DFT results

Within MACE-MPA-0 (machine-learned potential), GeSiO4 (P63) (-1% biaxial strain in the (0001) plane) is found to have an average volume per atom of 16.9 A^3/atom.
Within PET-MAD-S 1.6 (machine-learned potential), scheelite-type ZrGeO4 is found to have an average volume per atom of 10.5 A^3/atom. Experiment gives it a volume of 10.41 Å³/atom (diffraction).
Within PBE, rhombohedral Al2 Ga2 In1 N5 (R3m) ((0001)-plane biaxial strain: +2%) is found to have an average volume per atom of 10.3 A^3/atom.
Within PBEsol, trigonal Ge1 Pb5 Sn2 (P3m1) (uniaxial strain ε = +0.75% along [0001]) is found to have an average volume per atom of 37.2 A^3/atom.
cubic SrTiO3 ((001)-plane biaxial strain: +2%) was studied in r²SCAN, where its average volume per atom equals 12.3 A^3/atom. Experimentally, unstrained SrTiO3 (Pm-3m) has a volume of 11.91 Å³/atom (diffraction).
orthorhombic B1 Cr1 Fe1 P1 (Pmn21) was studied in PBE, where its average volume per atom equals 9.8 A^3/atom.
HfTa2VSi4 (Pmm2) was studied in PET-MAD-S 1.6 (machine-learned potential) (remark: doubtful: it relaxed to a cell whose proportions differ from the given one's by over 8%), where its average volume per atom equals 15.6 A^3/atom.
tetragonal Cd2 S1 Se1 (P-4m2) ((001)-plane biaxial strain: +3%) was studied in vdW-DF-cx, where its average volume per atom equals 27.5 A^3/atom.
Within PBE, monoclinic Hg6 S2 Se3 Te1 (Cm) is found to have an average volume per atom of 31.0 A^3/atom.
Within PBEsol, cubic Br6 Cd1 Cs2 Pb1 (Fm-3m) is found to have an average volume per atom of 36.5 A^3/atom.
rhombohedral Al3 In1 O8 Zn2 (R-3m) (12 GPa) was studied in r²SCAN, where its average volume per atom equals 9.7 A^3/atom.
CuPt-ordered InGaP2 (R3m) was studied in GFN1-xTB (tight binding), where its average volume per atom equals 24.1 A^3/atom.
Within PBEsol, rutile NiF2 (P42/mnm) (-2.4% biaxial strain in the (001) plane) is found to have an average volume per atom of 10.6 A^3/atom. Experimentally, unstrained NiF2 (P42/mnm) has a volume of 11.11 Å³/atom (diffraction).
monoclinic Ge3 Pb2 Si1 (Cm) (uniaxial strain ε = +3.6% along [001]) was studied in PET-OMat-S (machine-learned potential), where its average volume per atom equals 29.7 A^3/atom.
Within r²SCAN, hexagonal C1 W1 (P63/mmc) (10 GPa) is found to have an average volume per atom of 10.2 A^3/atom. Experimentally, C1 W1 (P-6m2) at ambient pressure has a volume of 10.38 Å³/atom (diffraction).
monoclinic Al1 As3 Ga2 (Cc) was studied in PET-OMAD-S (machine-learned potential), where its average volume per atom equals 22.8 A^3/atom.